First-principles data

compound  space group  case  theory  remark  result  experiment
ordered Cs0.5Rb0.5Mg0.5Cd0.5Sb  Pmm2, #25  (1,1) superlattice  HSEsol  -  volume 34 Å³/atom  -
CaCoAuGe2  I-4m2  -  DFT (PBEsol)  -  magnetic moment 0.2 μB/atom  -
Co2Ni2In2BiSb  Pm  1 + 1 superlattice  r2SCAN meta-GGA  -  volume 17 Å³/atom  -
Ni3GaTe2  -  sheet, two layers, turned 180°, Te over Te  rVV10  -  density of states within about 0.2 eV of the Fermi level 0.696 states/eV per atom; binding energy of the two layers 0.392 J/m²  -
PtIrCaSi2  P4/nmm, #129  -  HSE06 hybrid DFT  -  formation energy -1.1 eV/atom  -
MoWIrPt5  Cm  2 + 2 superlattice  PET-OMat-S (machine-learned potential)  -  shear modulus (Hill average) 98.00 GPa; Young's modulus (Hill average) 262.5 GPa; Poisson's ratio (Hill average) 0.339; longitudinal speed of sound in a polycrystal 4.545 km/s; transverse speed of sound in a polycrystal 2.242 km/s; elastic Debye temperature 301.1 K  -
NiCuO2  Pmmm, #47  (1,1) superlattice  r2SCAN meta-GGA  -  mean distance from Ni to its 4 nearest neighbours 1.852 Å  -
MnMgSe2  P4/nmm, #129  (2,2) superlattice  r2SCAN meta-GGA  not the ground state  magnetic moment 1.2 μB/atom  -
ZnRu2Y3  P4/mmm, #123  -  PBEsol+DMFT  -  largest lasting moment of a d shell in the paramagnet 0.076 μB; largest instantaneous moment of a d shell 1.452 μB; mass enhancement of the quasiparticles 1.066  -
PdTe2  P-3m1  -  optB88-vdW  -  bulk modulus 51 GPa  bulk modulus 62.9 GPa (trigonal layered CdI2-type, powder, 300 K, high-pressure XRD)
Ni3Mo  P63/mmc, #194  -  PBEsol+DMFT  -  largest lasting moment of a d shell in the paramagnet 0.254 μB; largest instantaneous moment of a d shell 1.802 μB; mass enhancement of the quasiparticles 1.342  -
SnCo2Cu  P4/mmm, #123  -  DFT (PBEsol)  -  volume 13 Å³/atom  -
B2 PdSc  -  -  DFT (PBEsol)  -  formation energy -0.9 eV/atom  formation enthalpy -179 kJ/mol, or -0.926 eV/atom
ordered Ta0.5Nb0.5Te2  P3m1, #156  (2,2) superlattice  OFR2  -  density of states within about 0.4 eV of the Fermi level 0.754 states/eV per atom  -
ordered YIn0.5Ga0.5CO  P3m1, #156  (1,1) superlattice  DFT (PBEsol)  -  formation energy -1.3 eV/atom  -
InZr2Mg  P4/mmm, #123  -  r2SCAN+SOC  -  density of states within about 0.4 eV of the Fermi level 0.785 states/eV per atom  -
ordered PdPbSe0.5S0.5  Pc, #7  (2,2) superlattice  DFT (PBEsol)  -  density of states within about 0.4 eV of the Fermi level 0.315 states/eV per atom  -
Sn2Cd2Ir  P4/nbm, #125  (2,2) superlattice  PET-OMat-S (machine-learned potential)  -  volume 24 Å³/atom  -
ordered MgSnSb0.5P0.5As  P1, #1  (2,2) superlattice  HSE06 hybrid DFT  -  density 4.304 g/cm³; mean distance to the nearest neighbour 2.605 Å; lattice constant a 6.145 Å; lattice constant b 6.155 Å; lattice constant c 12.01 Å; mean distance from P to its 4 nearest neighbours 2.565 Å  -
Sn3Ni2  P-3m1, #164  -  DFT (PBEsol)  -  elastic constant C33 96.95 GPa; elastic constant C44 19.79 GPa; highest zone-centre vibration of the computed cell 176.6 cm⁻¹; Poisson's ratio (Hill average) 0.391; longitudinal speed of sound in a polycrystal 3.840 km/s; transverse speed of sound in a polycrystal 1.625 km/s  -
ordered Mo1.5W1.5Ge  R32, #155  (1,1) superlattice  DFT-LDA  doubtful: it includes the strain energy of another functional's geometry  formation energy 0.0 eV/atom  -
ordered Mg0.5Cd0.5GeP2  R3m, #160  (1,1) superlattice  AM05  doubtful: it includes the strain energy of another functional's geometry  formation energy 0.0 eV/atom  -
AgCo3TaNb  R3m, #160  -  MACE-MPA-0 (machine-learned potential)  -  volume 14 Å³/atom  -
Co2Ta  Fd-3m, #227  -  r2SCAN meta-GGA  doubtful  volume 13 Å³/atom  volume 12.59 Å³/atom (diffraction)
PtMoSi  Pnma, #62  -  DFT (PBEsol)  -  formation energy -0.5 eV/atom  -
B2 ruthenium monosilicide  -  -  PET-MAD-S 1.6 (machine-learned potential)  -  volume 12 Å³/atom  -
AuBaAs  P63/mmc, #194  -  PBEsol+D3  -  calculated band gap 0.0 eV  -
AgCuP2N4  I-4, #82  (1,1) superlattice  PET-OMat-S+D3(BJ) (machine-learned potential)  -  formation energy -0.2 eV/atom  -
BiFe2Sr2AsN  Cm, #8  (1,1) superlattice  MGGAC  not the ground state; doubtful: the cells may be in different spin or electronic states, so their differences needn't come from the stated change  density of states within about 0.4 eV of the Fermi level 0.673 states/eV per atom  -
PbSnTe2  P-6m2, #187  (2,2) superlattice  r2SCAN meta-GGA  -  volume 34 Å³/atom  -
Hf4Au2AlIn  P4/nmm  2 + 2 superlattice  r2SCAN meta-GGA  -  calculated band gap 0.0 eV  -
HfCaSb2  R-3m, #166  -  r2SCAN meta-GGA  -  density of states within about 0.4 eV of the Fermi level 0.198 states/eV per atom  -